When ScCuS2 (R-3m) is calculated with HSE06 hybrid DFT, the elastic constant C33 is 223.9 GPa, the elastic constant C44 is 1.92 GPa and the Poisson's ratio (Hill average) is 0.404.
When Fe3CoMnNi (P4mm) (+0.8% biaxial strain in the (001) plane) is calculated with DFT (PBEsol), the volume is 11 Å³/atom.
When AuInGeSe2S2 (C2) (-0.8% uniaxial strain along [100]) is calculated with r2SCAN meta-GGA, the volume is 25 Å³/atom.
We ran r2SCAN+rVV10 on Ge3Bi2Te6 (R3m) and found that its volume is 31 Å³/atom. Experimentally, it has a volume of 28.37 Å³/atom (diffraction).
When Ge2Sn2Se3Te (P4mm) is calculated with r2SCAN meta-GGA, the hole mass (harmonic mean over directions) is 0.072 m_e.
When Zr2InB (R-3m) is calculated with r2SCAN meta-GGA, the density of states within about 0.2 eV of the Fermi level is 0.529 states/eV per atom and the mean Fermi velocity is 4.628 10⁵ m/s.
When Fe7Ni (I4/mmm) is calculated with DFT (PBEsol), the bulk modulus is 167 GPa.
When HgCr2O4 (mercury chromite) (I41/amd) (-3% biaxial strain in the (100) plane, other dimensions held) is calculated with PET-OMat-S (machine-learned potential) (remark: doubtful), the energy relative to the unstrained cell is 24.95 meV/atom and the mean in-plane stress, positive in tension is -11.37 GPa.